First-principles data

Crystal & Space group & Case & Functional & Remark & Result & lab value \\
\hline
Zn2SnSiP4 & I-4 & - & DFT-HSE06 & - & computed least direct gap 2.17 eV & - \\
YU2O7 & I4 & - & DFT-HSE06 & - & computed least direct gap 2.51 eV & - \\
silver zinc tin sulfide (Ag2ZnSnS4) & I-42m & - & DFT-HSE06 & - & computed least direct gap 1.36 eV & - \\
Nd3NS3 & Pnma & - & DFT-HSE06 & 4f levels left out & computed least direct gap 1.91 eV & - \\
Ga(NH3)3F3 & P21/c & - & DFT-HSE06 & - & computed least direct gap 7.06 eV & - \\
NaIn5Te8 & P-42m & - & r²SCAN+rVV10 & - & computed least direct gap 0.96 eV & - \\
Li3BN2 & P42/mnm & - & DFT-HSE06 & - & computed least direct gap 5.24 eV & - \\
double perovskite Sr2SmNbO6 & - & - & DFT-HSE06 & 4f levels left out & computed least direct gap 4.91 eV & - \\
MgHg2Te3 & Cc & - & r²SCANh & - & computed least direct gap 1.11 eV; computed band gap with spin-orbit coupling 0.85 eV; density 6.46 g/cm³; energy above competing phases 11 meV/atom & - \\
BaTa6O16 & Amm2 & - & DFT-HSE06 & - & computed least direct gap 4.49 eV; computed band gap with spin-orbit coupling 3.75 eV; density 8.17 g/cm³; energy above competing phases 7 meV/atom & - \\
chalcopyrite lithium indium telluride & - & - & DFT-HSE06 & - & computed least direct gap 2.26 eV & band gap = 1.5 eV (tetragonal, direct) \\
CuIn3P2S2 & P-4m2 & - & DFT-HSE06 & - & computed least direct gap 1.06 eV & - \\
BaZn2O3 & Cmc2_1 & - & DFT-HSE06 & - & computed least direct gap 3.55 eV; computed band gap with spin-orbit coupling 3.54 eV & - \\
MgTaO4 & P-1 & - & DFT-HSE06 & - & computed least direct gap 4.98 eV & - \\
InSbSe & Pm & - & DFT-HSE06 & - & computed least direct gap 1.66 eV; computed band gap with spin-orbit coupling 1.30 eV & - \\
pre-perovskite PbTiO3 & I4/m & - & DFT-HSE06 & - & computed least direct gap 3.61 eV; density 6.80 g/cm³; energy above competing phases -18 meV/atom & PbTiO3 (perovskite, P4mm): density = 8.014 g/cm³ (from unit-cell volume) \\
La4Ti3O12 & R-3 & - & DFT-HSE06 & - & computed least direct gap 4.65 eV; computed band gap with spin-orbit coupling 4.62 eV; density 6.37 g/cm³; energy above competing phases 28 meV/atom & optical gap = 3.9 eV (at an unstated temperature, from a diffuse-reflectance Tauc plot, on a powder), band gap = 3.9 eV (powder, diffuse reflectance) \\
RbCrF6 & R-3 & - & DFT-HSE06 & - & computed least direct gap 2.95 eV; computed band gap with spin-orbit coupling 2.93 eV & - \\
SmCrO4Cl & C2/m & - & DFT-HSE06 & 4f levels left out & computed least direct gap 2.94 eV; computed band gap with spin-orbit coupling 2.59 eV & - \\
La4FeSi5O18 & Pm & - & DFT-HSE06 & - & computed least direct gap 2.24 eV & - \\
iron aluminate (FeAl2O4) & I4_1/amd & - & r²SCAN+U & - & computed least direct gap 2.97 eV & - \\
CuZn2AlSe4 & I-42m & - & DFT-HSE06 & - & computed least direct gap 2.19 eV; computed band gap with spin-orbit coupling 2.13 eV; density 4.95 g/cm³; energy above competing phases 1 meV/atom & - \\
Mg2GaPN4 & Pmn2_1 & - & r²SCANh & - & computed least direct gap 3.97 eV; density 3.91 g/cm³; energy above competing phases 35 meV/atom & - \\
Li3Mn3Ti2O10 & P-1 & - & r²SCAN+U & - & computed least direct gap 1.58 eV & - \\
IrAsSe & P2_13 & - & DFT-HSE06 & - & computed least direct gap 2.53 eV & - \\
Ag2Nb4O11 & Cc & - & DFT-HSE06 & - & computed least direct gap 3.77 eV; density 6.11 g/cm³; energy above competing phases 24 meV/atom & Ag2Nb4O11 (R3c): smallest direct gap = 3.3 eV (powder, UV-visible diffuse reflectance) \\
BaGa2Se4 & Fddd & - & DFT-HSE06 & - & computed least direct gap 2.97 eV; computed band gap with spin-orbit coupling 2.85 eV & - \\
lithium niobate (LiNbO3) & R3 & NM calculation & DFT-r2SCAN & - & computed least direct gap 3.99 eV & LiNbO3 (R3c): smallest direct gap = 3.8 eV (single crystal, optical absorption) \\
lanthanum heptatantalate (LaTa7O19) & P-6c2 & - & DFT-HSE06 & - & computed least direct gap 4.72 eV; computed band gap with spin-orbit coupling 4.59 eV & - \\
Ba2GaGeP & P21/m & - & DFT-HSE06 & - & computed least direct gap 0.66 eV; computed band gap with spin-orbit coupling 0.38 eV & - \\
alpha-quartz germania & P3_121 & - & r²SCANh & - & computed least direct gap 5.34 eV; density 4.27 g/cm³; energy above competing phases 57 meV/atom & band gap = 6.6 eV (hexagonal, quartz type), density = 4.228 g/cm³ (hexagonal, α-quartz type) \\
monoclinic yttria & C2/m & - & DFT-HSE06 & - & computed least direct gap 5.81 eV & Y2O3 (Ia-3): band gap = 5.8 eV \\